First-principles data

Crystal & Symmetry & System & Functional & Volume [Å³ per atom] & experiment \\
\hline
HfTiSe4 & Cmmm & +3% uniaxial strain along [100] & PET-MAD-S 1.6 (machine-learned potential) & 24.7 & - \\
orthorhombic Hf3TiO8 & C222, #21 & - & DFT (PBEsol) & 13.2 & - \\
tetragonal Cs2CuInBr6 & I4/mmm, #139 & - & DFT (PBE) & 34.9 & - \\
monoclinic PtPd2NiSi4 & Pm, #6 & biaxial ε∥ = +1%, (010) plane & DFT (PBEsol) & 14.1 & - \\
MgZnO2 & Fmm2 & - & vdW-DF-cx & 12.2 & - \\
orthorhombic Ca3VN3 & Cmcm, #63 & - & DFT (PBEsol) & 15.5 & volume 16.02 Å³/atom (diffraction) \\
tetragonal ZnSn3O4 & P4mm, #99 & at 4.5 GPa & rVV10 & 16.1 & - \\
hexagonal GeTe & P6_3mc, #186 & - & rev-vdW-DF2 & 35.8 & GeTe (Fm-3m): volume 26.81 Å³/atom (diffraction) \\
fluorite-type CoSi2 & - & - & r2SCAN meta-GGA & 12.5 & volume 12.87 Å³/atom (diffraction) \\
CsCl-type NiAl & - & - & PET-MAD-S 1.6 (machine-learned potential) & 11.7 & volume 11.96 Å³/atom (diffraction) \\
orthorhombic Si3GeSn2 & Imm2, #44 & biaxial ε∥ = -2%, (001) plane & GFN1-xTB (tight binding) & 25.1 & - \\
rhombohedral SnGe3 & R3m, #160 & -2% [0001] uniaxial strain & DFT (PBEsol) & 25.5 & - \\